r2SCAN run on EuBi₃ in P4/mmm, biaxial ε∥ = +0.75%, (001) plane finished: net spin moment = 0.00 Bohr magnetons per atom
vdW-DF-cx run on AlVTe₄ in P-6m2 finished: net spin moment = 0.14 Bohr magnetons per atom
SCAN run on TiNbO₄ in I-4m2 finished: net spin moment = 0.11 Bohr magnetons per atom
vdW-DF2 run on Ag₂NiGeO₄ in Pmm2 finished: net spin moment = 0.12 Bohr magnetons per atom
PBE run on NiFe in C2/m, +3% uniaxial strain parallel to [010] finished: net spin moment = 1.63 Bohr magnetons per atom; vs experiment: unstrained Fe0.5Ni0.5 (alloy, Fm-3m): saturation moment per atom = 1.56 μB (single crystal, 300 K, disordered, volume magnetization)
PBE run on RuMn₃Se₈ in R-3 finished: net spin moment = 0.26 Bohr magnetons per atom
LDA run on Sr2CoWS6 in Fm-3m, at 8 GPa finished: net spin moment = 0.07 Bohr magnetons per atom
LDA run on FeCo₂Pd in P-6m2 finished: net spin moment = 1.53 Bohr magnetons per atom
BLYP run on Fe₃P₂O₁₀ in C2/m, -1% uniaxial strain parallel to [100] finished: net spin moment = 0.78 Bohr magnetons per atom
PBE run on MnFeAl₂ in P4/mmm, -1.5% strain along [100], no Poisson relaxation finished: net spin moment = 0.61 Bohr magnetons per atom; vs experiment: unstrained MnFeAl2 (alloy, Pm-3m): saturation moment per atom = 0.44 μB (2 K, SQUID)
PBE run on PtCoPd in P3m1 finished: net spin moment = 0.86 Bohr magnetons per atom
r2SCAN run on Sr3Ru2O7 in I4/mmm finished: net spin moment = 0.34 Bohr magnetons per atom